Compound & Space group & System & Method & Volume [Å³/atom] & experiment \\
\hline
AgCrF₇ & Imma & - & r2SCAN+U & 15.0 & - \\
Y2NH3 & P-3m1 & - & r2SCANh & 10.4 & - \\
LaBiTe₃ & C2/m & - & r2SCAN+rVV10 & 35.0 & - \\
EuS3 & P-421m & - & r2SCAN+D3 & 21.0 & - \\
InGaSe2 & Pm & - & r2SCAN+rVV10 & 26.9 & - \\
FeNbO₄ & P2/c & - & r2SCAN+U & 12.4 & volume 10.82 Å³/atom (diffraction) \\
BaCaDy₂Se₄S & Cmcm & - & GGA-PBE & 28.2 & - \\
LiMnCl3 & R3c & - & r2SCAN+U & 20.5 & - \\
NaBi(BO₃)₂ & Pa3̄ & - & r²SCAN & 11.5 & - \\
CdMnVO₄ & Imma & - & r2SCAN+U & 12.1 & - \\
LiTi3Ga4 & P-4m2 & - & r²SCAN & 15.8 & - \\
SrBiO₂I & C2/m & - & r2SCAN+rVV10 & 22.8 & SrBiO2I (Cmcm): volume 22.80 Å³/atom (diffraction) \\
LiMnFeF₆ & R3 & - & r2SCAN+U & 12.0 & - \\
AgSrI & Pnma & - & r²SCAN & 33.0 & - \\
Mn₂FeAs & Cmcm & - & r²SCAN & 14.1 & - \\
CrNbCl₆ & C2 & - & r2SCAN+U+rVV10 & 24.8 & - \\
Ag₅Pb₂O₆ & C2/m & - & r²SCAN & 15.7 & Ag5Pb2O6 (P-31m): volume 15.13 Å³/atom (diffraction) \\
Al₂AsP & I4̄2d & - & r2SCANh & 21.6 & - \\
Bi2SiTeO8 & P-1 & - & r²SCAN & 11.7 & - \\
InAlF₄ & C222₁ & - & GGA-PBE & 23.8 & - \\
LuPtI & R-3m & - & r2SCAN+D4 & 28.3 & - \\
TlLaSe2 & P-3m1 & - & HSE & 32.9 & - \\
Cs₂SiTe₃ & C2/m & non-spin-polarized & GGA-PBE & 48.1 & - \\
Gd₇O₃N₅ & Cm & - & GGA-PBE & 16.2 & - \\
PaP2 & C2/m & - & r²SCAN & 21.4 & - \\
KBS2O8 & P1 & - & r²SCAN & 12.7 & - \\
CuCrF₆ & P2/c & - & r2SCAN+U & 11.1 & - \\
Sr₃CdTa₈O₂₄ & P3̄1m & - & HSE & 14.1 & - \\
RbClO₄ & P2₁/m & - & r²SCAN & 16.8 & RbClO4 (Pnma): volume 16.82 Å³/atom (diffraction) \\
CoSnO3 & R3c & - & r2SCAN+U & 11.3 & - \\
V9As & P4/m & - & GGA-PBEsol & 13.0 & - \\
Li₃ScCuGa₃ & R3m & - & r²SCAN & 14.8 & - \\